Simulation summary

Measurements on GeO2 (rutile, P42/mnm) find a band gap of 4.68 eV (10 K, optical absorption). Calculations on α-PbO2-type germanium dioxide with PBEsol+D3(BJ) yield a calculated widest gap near the Fermi level of 1.867 eV and a calculated gap between filled and empty levels of 1.867 eV.

Calculations on a neutral missing yttrium atom (V$_{\mathrm{Y}}$) in monoclinic Y-Pt-In compound Y$_{2}$Pt$_{2}$In$_{3}$ (No. 12) (supercell of 28 atoms) with HISS yield a density of states within about 0.4 eV of the Fermi level of 0.445 states/eV per atom.

Calculations on a neutral Zr-on-Zn antisite in Zr3PdZn2 (P4/mmm) (24-atom cell, from the pure elements) with DFT-HSE06 (remark: doubtful: it includes the strain energy of another functional's geometry) yield a defect formation energy of 1.04 eV.

Calculations on tetragonal LaCrCl$_{5}$F (No. 107) with optPBE-vdW yield a net moment of 0.38 μB/atom.

With DFT-HSE06, we obtain for trigonal titanium nickel silicide Ti$_{2}$Ni$_{3}$Si$_{4}$ (No. 164) (remark: doubtful: it includes the strain energy of another functional's geometry) an energy of formation of -0.40 eV/atom.

Calculations on monoclinic magnesium zirconium titanium oxide Mg$_{2}$ZrTiO$_{6}$ (No. 14) with DFT-PBEsol yield a transverse speed of sound in a polycrystal of 4.600 km/s and an elastic Debye temperature of 694.9 K.

Calculations on the (110) surface of cubic Ta-Tc-Ir-Al compound TaTcIrAl (No. 216) (slab thickness = 13.1 Å) with r2SCAN+SOC (remark: doubtful: it includes the strain energy of another functional's geometry) yield a surface energy of 2.90 J/m2.

Calculations on a neutral titanium antisite on the bismuth site (Ti$_{\mathrm{Bi}}$) in tetragonal Ti-Pd-Bi compound TiPd$_{6}$Bi (No. 123) (pure-element reservoirs, 32-atom supercell) with DFT-HSE06 (remark: doubtful: it includes the strain energy of another functional's geometry) yield a defect formation energy of -1.21 eV.